Calculated properties

According to PBEsol, CNbOV (P3m1) has a resistivity ρ at 300 K of 35.3 micro-ohm cm.
When AuGa2 (Fm-3m) is measured, the resistivity is 12.9 μΩ cm (293 K, quoted from Jan and Pearson). According to r2SCAN, AuGa2 (Fm-3m) has a resistivity ρ at 300 K of 10.2 micro-ohm cm.
Experimentally, TaAl3 (I4/mmm) has a resistivity of 141.9 μΩ cm. At the PBEsol level, the Ta-Al compound TaAl<sub>3</sub> (P4/mmm) shows a resistivity ρ at 300 K of 12.9 micro-ohm cm.
When unstrained Pt (Fm-3m) is measured, the resistivity is 10.5 μΩ cm (polycrystal, 293 K, handbook value). At the r2SCAN level, face-centered cubic Pt (+1.5% strain applied along the [110] axis) shows a resistivity ρ at 300 K of 10.6 micro-ohm cm.
According to r2SCAN, molybdenum titanium nitride (MoTiN<sub>2</sub>) (P-6m2) has a resistivity ρ at 300 K of 96.1 micro-ohm cm.
According to PBEsol, W7Ta (Pm-3) has a resistivity ρ at 300 K of 21.8 micro-ohm cm.
According to r2SCAN, the Ti-Ga compound Ti<sub>2</sub>Ga (P6<sub>3</sub>/mmc) has a resistivity ρ at 300 K of 62.0 micro-ohm cm.
As measured, VAs (Pnma) has a resistivity of 473 μΩ cm (powder, 300 K, four-lead). At the PBEsol level, vanadium arsenide (VAs) (P6<sub>3</sub>/mmc) shows a resistivity ρ at 300 K of 41.5 micro-ohm cm.
According to r2SCAN, the Sc-Cu compound ScCu<sub>2</sub> (I4/mmm) has a resistivity ρ at 300 K of 12.7 micro-ohm cm.
Experiment gives unstrained TiH2 (Fm-3m) a resistivity of 71 μΩ cm (polycrystal, 298 K, AC impedance at 10 Hz). According to r2SCAN, ε-TiH2 (I4/mmm) (+3.38% shear strain between [001] and [110]) has a resistivity ρ at 300 K of 20.8 micro-ohm cm.
At the PBEsol level, SrSi (Cmcm) (on the lattice of CaSi) shows a resistivity ρ at 300 K of 35.9 micro-ohm cm.
At the r2SCAN level, the Ta-Co-Al compound TaCo<sub>2</sub>Al (P4/mmm) shows a resistivity ρ at 300 K of 17.1 micro-ohm cm.
According to PBEsol, hafnium niobium nitride (HfNbN<sub>2</sub>) (P-6m2) (constrained to the HfWN<sub>2</sub> lattice) (remark: doubtful) has a resistivity ρ at 300 K of 24.9 micro-ohm cm.
According to r2SCAN, B2 IrAl (Pm-3m) (at 2 GPa) has a resistivity ρ at 300 K of 3.2 micro-ohm cm.
At the PBEsol level, tungsten titanium carbide (WTiC) (I-4m2) shows a resistivity ρ at 300 K of 45.1 micro-ohm cm.
According to r2SCAN, the Ir-Rh-Al compound IrRhAl<sub>2</sub> (P4/mmm) (superlattice, 1/1 stacking) has a resistivity ρ at 300 K of 5.5 micro-ohm cm.
According to PBEsol, L12 Pt<sub>3</sub>Sc (Pm-3m) has a resistivity ρ at 300 K of 15.0 micro-ohm cm.
At the PBEsol level, the Mo-Pd compound MoPd<sub>3</sub> (I4/mmm) (constrained to the NbPd<sub>3</sub> lattice) shows a resistivity ρ at 300 K of 17.7 micro-ohm cm.
In experiments on unstrained LuH2 (cubic fluorite, Fm-3m), the resistivity is 9.3 μΩ cm (295 K, four-probe resistivity). At the r2SCAN level, lutetium hydride (LuH<sub>2</sub>) (Fm-3m) (constrained to the LaH<sub>2</sub> lattice) (remark: doubtful) shows a resistivity ρ at 300 K of 158.1 micro-ohm cm.
According to PBEsol, the W-Nb compound W<sub>3</sub>Nb<sub>2</sub> (I4/mmm) has a resistivity ρ at 300 K of 5.0 micro-ohm cm.
As measured, Ti (α hcp, P63/mmc) at ambient pressure has a resistivity of 42 μΩ cm. According to PBEsol, ω-Ti (at 4 GPa) has a resistivity ρ at 300 K of 46.1 micro-ohm cm.
As measured, unstrained W (Im-3m) has a resistivity of 5.51 μΩ cm (wire-table value). At the r2SCAN level, W (Im-3m) (+1% biaxial strain in the (111) plane) shows a resistivity ρ at 300 K of 5.3 micro-ohm cm.
In the lab, unstrained TiSi2 (Fddd) shows a resistivity of 15 μΩ cm (bulk). At the PBEsol level, C54 TiSi2 (Fddd) (+0.75% uniaxial strain along [010]) shows a resistivity ρ at 300 K of 11.2 micro-ohm cm.
Measurements on unstrained Al2Au (face-centred cubic, Fm-3m) find a resistivity of 7.9 μΩ cm. At the PBEsol level, fluorite-type Al<sub>2</sub>Au (-0.8% biaxial strain parallel to (110)) shows a resistivity ρ at 300 K of 5.8 micro-ohm cm.
Measurements on Al3Ti (I4/mmm) find a resistivity of 20 μΩ cm (film, approximate value). At the r2SCAN level, D022 Al<sub>3</sub>Ti (I4/mmm) shows a resistivity ρ at 300 K of 9.5 micro-ohm cm.
At the PBEsol level, fluorite-type PtAl2 (Fm-3m) (+3% biaxial strain in the (110) plane) shows a resistivity ρ at 300 K of 7.7 micro-ohm cm.
At the r2SCAN level, NbVCN (P3m1) shows a resistivity ρ at 300 K of 33.9 micro-ohm cm.
Measurements on unstrained Ag (cubic, Fm-3m) find a resistivity of 1.59 μΩ cm (293 K). According to PBEsol, 3C-Ag (-1.5% biaxial strain parallel to (001)) (remark: doubtful: the k-mesh, or the interpolation on it, may be too coarse) has a resistivity ρ at 300 K of 1.6 micro-ohm cm.
Measurements on unstrained Al (Fm-3m) find a resistivity of 2.65 μΩ cm (polycrystal, 293 K, handbook value). According to r2SCAN, Al (Fm-3m) (-1% uniaxial strain along [110]) has a resistivity ρ at 300 K of 2.1 micro-ohm cm.
When TiNbAlC (P63/mmc) is measured, the resistivity is 78 μΩ cm (300 K). According to PBEsol, TiNbAlC (P-6m2) has a resistivity ρ at 300 K of 22.4 micro-ohm cm.
According to PBEsol, TaWNb2 (Fm-3m) (on the lattice of TaWMo2) has a resistivity ρ at 300 K of 7.0 micro-ohm cm.
Experimentally, O3Re (Pm-3m) has a resistivity of 9.2 μΩ cm (295 K). According to PBEsol, cubic O<sub>3</sub>Re (remark: doubtful) has a resistivity ρ at 300 K of 4.9 micro-ohm cm.